K3Mo2Br9 (P63/m): calculated and measured properties

### Volume
| source | value | notes |
|---|---|---|
| lab | 30.41 Å³/atom | diffraction |
| r2SCAN+U+rVV10 | 31.29 Å³/atom | calculated |
| r2SCAN+rVV10 | 30.01 Å³/atom | calculated |